{"formula": "AgNb3O8", "sg": "C2/c", "xc": "r2SCAN+D3(BJ)", "volume [Å³/atom]": 12.4, "observed": "AgNb3O8 (Ibam): volume 11.16 Å³/atom (diffraction)"}
{"formula": "Sc4NbV3Si4", "sg": "I-42m", "xc": "MACE-MPA-0 (machine-learned potential)", "volume [Å³/atom]": 17.2}
{"formula": "WPd2Ag", "sg": "P4/mmm", "case": "-0.75% isotropic strain within the (001) plane", "xc": "HSE06", "volume [Å³/atom]": 15.4}
{"formula": "TiAuZnSn", "sg": "Pmmm", "xc": "r²SCAN", "volume [Å³/atom]": 17.4}
{"formula": "Ta2Ge", "sg": "I4/mcm", "xc": "PET-OMAD-S (machine-learned potential)", "volume [Å³/atom]": 16.5}
{"formula": "wurtzite zinc telluride", "case": "+3% isotropic strain within the (11-20) plane", "xc": "PBEsol+D3(BJ)", "volume [Å³/atom]": 28.8, "observed": "unstrained ZnTe (P63mc): volume 27.59 Å³/atom (diffraction)"}
{"formula": "RuIr2", "sg": "P-3m1", "xc": "r²SCAN", "volume [Å³/atom]": 14.0}
{"formula": "Sn3WS2Se3", "sg": "P3m1", "xc": "rVV10", "volume [Å³/atom]": 24.8}